Computed values

According to DFT (r2SCAN), BaLaMgTaO6 (space group F-43m) has a formation energy of -3.33 eV/atom. At the r²SCAN+U level, CoFe2F6 (space group P4_2/mnm) shows a largest altermagnetic splitting of 0.05 eV, a mean altermagnetic splitting of 0.012 eV and a lead of the best altermagnetic order over the best other of 5.1 meV per magnetic atom. According to DFT (r2SCAN), Ru2MnSb (space group P4/mmm) has a theoretical band gap of 0.00 eV. At the hybrid DFT (HSE06) level, Na2Ag2GeO4 (space group Pban) shows a theoretical least direct gap of 2.10 eV. According to DFT (r2SCAN), MgGaCrS4 (space group Imma) has a largest atomic moment of 2.76 μB, a magnetisation of 0.00 T and a lead of parallel spins over the best other order of -10 meV per magnetic atom. According to DFT (PBE), Ho2Tl (space group P6_3/mmc) has a volume of 28.0 Å³/atom. As measured, MnS2 (Pa-3) has a formation enthalpy of -225.71 kJ/mol (298 K). At the r²SCAN+rVV10 level, MnS2 (manganese disulphide) (space group Fd-3m) shows a formation energy of -0.79 eV/atom. Measurements on SrBi2O6 (P-31m) find a volume of 15.77 Å³/atom (diffraction). At the DFT (PBE) level, SrBi2O6 (space group P-31m) shows a volume of 16.6 Å³/atom. According to DFT (r2SCAN), NaCuFe2S4 (space group P1) has a volume of 21.9 Å³/atom. According to r²SCAN+rVV10, FeH(OH)F2·H2O (space group C2/m) has a largest atomic moment of 3.96 μB, a magnetisation of 0.00 T and a lead of parallel spins over the best other order of -100 meV per magnetic atom. According to DFT (PBE), NdPtGe (space group I4_1md) has a formation energy of -1.04 eV/atom. At the hybrid DFT (HSE06) level, Li5CaMgBi3 (space group Cm) shows a theoretical least direct gap of 1.21 eV and a density of 4.89 g/cm³. According to hybrid DFT (HSE06), TlHgO2Cl (space group C2/m) has a formation energy of -0.48 eV/atom. At the DFT (r2SCAN) level, Zr3Be2C3 (space group R3m) shows a density of 6.13 g/cm³, a cohesive energy of 6.68 eV/atom and a states at Fermi level of 0.088 per eV per atom. At the hybrid DFT (HSE06) level, TlCdZrF7 (space group Cmcm) shows a theoretical least direct gap of 6.40 eV. At the DFT (r2SCAN) level, NaCrOF2 (space group Pnma) shows a largest atomic moment of 2.26 μB, a magnetisation of 0.00 T and a lead of parallel spins over the best other order of -97.3 meV per magnetic atom. At the HSE06+D3 level, Pb2PdCl6 (space group P2_1/c) shows a formation energy of -1.11 eV/atom. According to DFT (r2SCAN), Ca2Mg15Ag2 (space group R-3m) has a formation energy of -0.02 eV/atom. In the lab, LuCuS2 (Pnma) shows a volume of 20.06 Å³/atom (diffraction). At the DFT (r2SCAN) level, LuCuS2 (space group P63mc) shows a volume of 19.4 Å³/atom. According to DFT (r2SCAN), LuMgCo4 (space group F-43m) has a formation energy of -0.12 eV/atom. At the diffusion Monte Carlo on cohesion (with LDA's fixed nodes) level, IO2 (space group P21/c) shows a cohesive energy by diffusion Monte Carlo of 2.29 eV per atom. According to r²SCAN+rVV10, BaBe2N2 (space group I4/mcm) has a magnetic moment of 0.00 μB/atom. According to r²SCAN+rVV10, SrRh2As2 (space group I4/mmm) has a formation energy of -0.89 eV/atom. According to DFT (r2SCAN), WNiIr (space group P2_1/m) has a volume of 13.5 Å³/atom.